First-principles data

Mg2ScNbO6 in P4/mmm
functional: DFT (PBEsol)
cell volume per atom: 12.4 Å^3/atom

AlInO3 in R3c
functional: DFT (PBEsol)
directional harmonic mean hole mass ⟨1/mh*⟩⁻¹: 2.700 m_e

ScCu2InO4 in P-3m1
functional: r2SCAN meta-GGA
electron band mass: 0.52 m_e

CsCaI2Br in Pmmm, +2% biaxial strain in the (001) plane, other dimensions held
functional: DFT (PBEsol)
remark: without LO-TO splitting
highest phonon wavenumber at q = 0 (without LO–TO splitting): 193 cm⁻¹

ordered Cd0.25Zn0.75O in P-43m
functional: DFT (PBE)
calculated lowest direct band-gap energy E_dir: 0.401 eV
experimental value: Cd0.25Zn0.75O (alloy, P63mc): band gap 2.46 eV (film, near-band-edge luminescence)

RuIrPtNi in Pmmm
functional: DFT (PBE)
electronic DOS in a window of about ±0.2 eV centered on the Fermi energy: 1.718 states/eV per atom
avg. Fermi velocity vF: 2.814 10⁵ m/s

SnTe in P-6m2
functional: DFT (PBE)
electronic DOS in a window of about ±0.2 eV centered on the Fermi energy: 0.386 states/eV per atom
avg. Fermi velocity vF: 6.472 10⁵ m/s

AgSe2NbO7 in Cmcm
functional: DFT-LDA
remark: doubtful: it includes the strain energy of another functional's geometry
formation energy from the elements: -1.54 eV/atom